Calculated properties

[r2SCAN] alpha-aluminum(III) oxide: formation enthalpy = -3.33 eV atom⁻¹; vs experimental value: formation enthalpy = -1675.7 kJ/mol, or -3.4735 eV/atom (corundum, 298 K, calorimetry)
[r2SCAN] hexagonal DyMgAl (11-21) in P-62m: surface energy = 1.20 J m-2
[r2SCAN+rVV10] orthorhombic Y5As4Te in Immm: spin polarization P of the electric current (P < 0 for minority spin) = 0.00 %, r.m.s. velocity on the Fermi surface = 7.41 10⁵ m/s, lowest Drude plasma frequency in any crystal direction = 2.71 eV, product of bulk resistivity and electron mean free path = 36.1 10⁻¹⁶ Ω m², ρ × λ (best axis) = 29.5 10⁻¹⁶ Ω m², resistivity–mean free path product along the least favorable axis = 49.2 10⁻¹⁶ Ω m²
[r2SCAN] monoclinic Nd4Rh2Hg5 in P2/m (remark: 4f moments left out): net magnetization = 0.00 μB/atom
[r2SCAN] tetragonal Y4Pd3Ga16 (203) in P4/mmm: surface energy = 1.05 J m-2
[r2SCAN] tetragonal KAlTe2 in I4/mcm: crystallographic density Dx = 4.07 g/cm^3, energy relative to competing phases = -68 meV atom⁻¹, cohesive energy of the solid = 3.21 eV atom⁻¹
[r2SCAN] spinel CdIn2O4 in Fd-3m: V/N = 13.9 A^3/atom; vs experimental value: volume = 13.75 Å³/atom (diffraction)
[Boltzmann equation in r2SCAN] rhombohedral KNdO2 in R-3m: coherence fraction κC/(κP + κC) at 300 K from r2SCAN BTE calculations = 2.53 %, ratio of maximum to minimum directional lattice thermal conductivity at 300 K from the Boltzmann transport equation with the r2SCAN functional = 2.51, lattice thermal conductivity along the least conductive direction at 300 K (BTE, r2SCAN) = 3.26 W/m-K, mean relative phonon linewidth at 300 K (BTE, r2SCAN) = 2.58 %, mean phonon thermal conductivity at 300 K calculated with the r2SCAN functional = 6.53 W/m-K
[r2SCAN] MgAl in P4/mmm: r2SCAN resistivity of a square wire of width 8 nm at 300 K = 10.4 μΩ-cm
[HSE06] monoclinic Sr2Zn2As3 in C2/m: lattice contribution to the thermal conductivity at 300 K, maximum over all directions (Boltzmann transport, HSE06) = 2.76 W/m-K
[r2SCAN] rhombohedral Zr5Ga2C3 in R-3m: net magnetization = 0.00 μB/atom
[HSEsol] rhombohedral KLaTe2 in R-3m: theoretical bandgap energy = 2.13 eV
[r2SCAN] MgAg2In in Fm-3m, (331) surface: surface energy = 0.86 J m-2
[HSE06] tetragonal Mg2CdZnSe4 in I-42m: V/N = 26.1 A^3/atom
[Boltzmann equation in r2SCAN, with Zn's mass set to 24.3] orthorhombic Mg2ZnO3 in Immm, temperature: 300, mass of: Zn, mass: 24.3: orientation-averaged phonon thermal conductivity at 300 K from the Boltzmann transport equation using r²SCAN and a modified mass for one element = 29.51 W/m-K, phonon thermal conductivity κph in the highest-κ direction at 300 K, from the Boltzmann equation with r2SCAN and a modified mass for one element = 32.34 W/m-K, smallest principal component of the lattice thermal conductivity tensor at 300 K from the Boltzmann transport equation with r²SCAN and a modified mass for one element = 27.25 W/m-K, r2SCAN-BTE phonon thermal conductivity anisotropy factor (highest/lowest direction) at 300 K after changing the atomic mass of one element = 1.19, mean phonon thermal conductivity of the isotopically pure crystal at 300 K from the Boltzmann transport equation in r2SCAN, with the mass of one element altered = 30.88 W/m-K, mean relative phonon linewidth at 300 K (BTE, r2SCAN, one element's mass changed) = 1.25 %
[r2SCAN+rVV10] rhombohedral La3InS6 in R-3: theoretical bandgap energy = 2.25 eV
[phonons alone in PBEsol, with the spins held in order, at 300 K] tetragonal FeNi7 in P4/mmm: phonon contribution to the electrical resistivity at 300 K = 2.03 μΩ-cm, electron mean free path due to electron-phonon scattering at 300 K = 69.5 nm
[r2SCAN] rhombohedral CdGe2As2 in R-3m: ρph(300 K) along the best-conducting direction (r2SCAN, SOC-corrected where applicable) = 19.98 μΩ-cm
[r2SCAN] Sc4PtGe3 in Pmm2: shear modulus = 50 GPa, Young modulus = 129 GPa
[linear response in PBEsol] cubic Sc3AlO in Pm-3m: electron-phonon interaction constant λ = 0.33
[r2SCAN, from the optical spectrum] Tb4Zn3Al in Pmmm: free-carrier plasma energy = 3.49 eV
[r2SCAN+rVV10] rhombohedral Hg2TeS (10-14) in R3m: surface energy = 0.20 J m-2
[r2SCAN+rVV10] rhombohedral Sc3SbTe2 in R-3m: red-green coordinate a* minus yellow-blue coordinate b* = 9.1
[r2SCAN] HfTiNi6 in P63/mmc: compression modulus = 205 GPa
[r2SCAN] monoclinic Sc5NCl8 in C2/m: maximum local magnetic moment = 0.29 μB, net magnetization = 0.01 T, absolute DOS spin polarization at EF = 20 %, energy by which FM order is favored over the best competing order = 12 meV per magnetic atom
[r2SCAN] orthorhombic Nb2Pd (113) in Fmmm: E_vac − EF = 4.48 eV
[r2SCAN] trigonal rubidium tellurite (Rb2TeO3) in P-3: net magnetization = 0.00 μB/atom
[r2SCAN] monoclinic Mn6AlGe in C2/m: maximum local magnetic moment = 3.54 μB, net magnetization = 0.00 T, absolute DOS spin polarization at EF = 0.00 %
[Boltzmann equation in the hybrid HSE06] chalcopyrite zinc silicon diphosphide, temperature: 300: average lattice thermal conductivity at 300 K from the Boltzmann transport equation (HSE06) = 27.46 W/m-K, phonon thermal conductivity κph in the direction where it is lowest, from the Boltzmann equation with HSE06 at 300 K = 27.19 W/m-K, highest-to-lowest directional ratio of lattice thermal conductivity κl at 300 K obtained by solving the BTE with HSE06 = 1.03, average phonon broadening relative to mode frequency at 300 K from the BTE with the HSE06 hybrid functional = 0.62 %, fractional contribution of the wave-like channel to κph at T = 300 K (BTE, HSE06 force constants) = 0.57 %
[time-dependent r2SCAN] rhombohedral Li12Mg6Ga in R-3: main EELS peak energy (TDDFT) = 9.5 eV
[r2SCAN+U] Gd2MoO6 in I41/acd (remark: without LO-TO splitting): highest-frequency Γ mode without LO–TO splitting = 916 1/cm
[HSE06] triclinic Sr3Ga3N5 in P-1: theoretical bandgap energy = 2.55 eV